Simulation summary

PBE run on SrRuO3 (monostrontium ruthenate) (I4/mcm, No. 140), -0.8% biaxial strain in the (100) plane finished: lattice constant c = 7.968 Å, density = 6.394 g/cm³, mean distance to the nearest neighbour = 2.106 Å, shortest distance from O to its first shell of neighbours = 1.992 Å, longest distance from O to its first shell of neighbours = 1.999 Å, strain normal to the (100) plane = 0.751 %; vs measured: unstrained SrRuO3 (orthorhombic, Pnma): density 6.484 g/cm³
PBE run on B5N4P (R3m, No. 160), -4.5% biaxial strain in the (0001) plane finished: volume = 6.5 Å³ per atom
SCAN run on SrBi2O6 (P-31m, No. 162), +3% uniaxial strain along [0001], other dimensions held finished: calculated smallest direct gap = 1.949 eV
PBE run on TiTaCSi (R3m, No. 160), on the lattice of ZrTaCSi finished: mean distance to the nearest neighbour = 2.356 Å, mean distance from the Ti site to its 3 nearest neighbours = 2.178 Å
GFN1-xTB (tight binding) run on Sn2GeSi (R3m, No. 160), +2.4% uniaxial strain along [11-20], other dimensions held finished: energy relative to the unstrained cell = 2.797 meV/atom, uniaxial stress, positive in tension = 1.393 GPa
PBE run on SiGe2C (P-4m2), +1.5% uniaxial strain along [100], other dimensions held finished: lowest optical phonon at the zone centre (negative if imaginary) = 126.5 cm⁻¹
HSE06 run on WMoS2Se2 (P-6m2, No. 187), +3% biaxial strain in the (0001) plane, other dimensions held finished: calculated smallest direct gap = 0.505 eV; vs measured: WMoS2Se2 (alloy, P63/mmc): optical gap 1.74 eV (nanostructure, UV-Vis absorbance)
r²SCAN run on Mg3ZnS4 (C2/m, No. 12), +2.4% biaxial strain in the (010) plane finished: lattice constant a = 12.39 Å, lattice constant b = 3.605 Å, lattice constant c = 6.479 Å, density = 3.106 g/cm³, mean distance to the nearest neighbour = 2.577 Å, shortest distance from Zn to its first shell of neighbours = 2.555 Å
PBE run on hexagonal tungsten mononitride (P-6m2, No. 187) finished: bulk modulus = 379 GPa; vs measured: bulk modulus 342 GPa (powder, hydrostatic volume compression)
PBE run on GaAlAsSb (P3m1, No. 156), +0.8% biaxial strain in the (0001) plane finished: lowest optical phonon at the zone centre (negative if imaginary) = 50.69 cm⁻¹
PBEsol run on In5GaSe6, isolated sheet, +1% biaxial strain in its plane finished: energy relative to the unstrained cell = 1.099 meV/atom, mean in-plane stress, positive in tension = 0.715 N/m
vdW-DF-cx run on Rb2Ni3S4 (Fmmm, No. 69) (remark: doubtful) finished: hole mass (harmonic mean over directions) = 2.093 m_e